Simulation summary

Crystal & Space group & System & Method & Remark & Result & measured \\
\hline
AlMnRh$_{2}$ & P4/mmm & - & r2SCAN & without LO-TO splitting & highest zone-center phonon 306 cm⁻¹ & - \\
In$_{2}$ZrY & Fm-3m & - & rev-vdW-DF2 & - & lowest optical phonon at the zone centre (negative if imaginary) 119.2 cm⁻¹ & - \\
Mg2GeO4 & P-3m1 & - & PBEsol & - & bulk modulus 113 GPa & Mg2GeO4 (Pnma): bulk modulus = 124.6 GPa (powder, synchrotron XRD in a diamond-anvil cell) \\
ordered CdS$_{0.2}$Se$_{0.2}$Te$_{0.6}$ & R3m & under uniaxial strain of +1.6% in the [0001] direction & PBEsol & without LO-TO splitting & highest zone-center phonon 262 cm⁻¹ & - \\